Simulation summary

| formula | symmetry | functional | energy of Mn²⁺'s emission [eV] |
|---|---|---|---|
| La2MgGeO6 | R-3 | a hybrid's calculation of manganese's light (HSE06 ΔSCF on r2SCAN+U's structure, scaled to measurement) | 1.553 |
| Ca2Mg(BO3)2 | C2/m | a hybrid's calculation of manganese's light (HSE06 ΔSCF on r2SCAN+U's structure, scaled to measurement) | 1.812 |
| orthorhombic CaHfO3 | Pnma, #62 | a hybrid's calculation of manganese's light (HSE06 ΔSCF on r2SCAN+U's structure, scaled to measurement) | 1.981 |
| BaMg2O3 | Immm, #71 | a hybrid's calculation of manganese's light (HSE06 ΔSCF on r2SCAN+U's structure, scaled to measurement) | 1.605 |
| Ca4ZrTi3Si4O20 | P-1 | a hybrid's calculation of manganese's light (HSE06 ΔSCF on r2SCAN+U's structure, scaled to measurement) | 1.937 |
| Mg2ZnS3 | Cc, #9 | a hybrid's calculation of manganese's light (HSE06 ΔSCF on r2SCAN+U's structure, scaled to measurement) | 2.191 |
| norsethite BaMg(CO3)2 | R-3c, #167 | a hybrid's calculation of manganese's light (HSE06 ΔSCF on r2SCAN+U's structure, scaled to measurement) | 1.913 |
| Ca3Ga3TaSi2O14 | P321 | a hybrid's calculation of manganese's light (HSE06 ΔSCF on r2SCAN+U's structure, scaled to measurement) | 2.137 |
| trirutile MgTa2O6 | - | a hybrid's calculation of manganese's light (HSE06 ΔSCF on r2SCAN+U's structure, scaled to measurement) | 1.714 |
| Ca2AlF7 | Pnma | a hybrid's calculation of manganese's light (HSE06 ΔSCF on r2SCAN+U's structure, scaled to measurement) | 2.321 |
| Ag2MgSiS4 | I-42m | a hybrid's calculation of manganese's light (HSE06 ΔSCF on r2SCAN+U's structure, scaled to measurement) | 1.961 |
| Ca6SiO8 | Fm-3m, #225 | a hybrid's calculation of manganese's light (HSE06 ΔSCF on r2SCAN+U's structure, scaled to measurement) | 1.896 |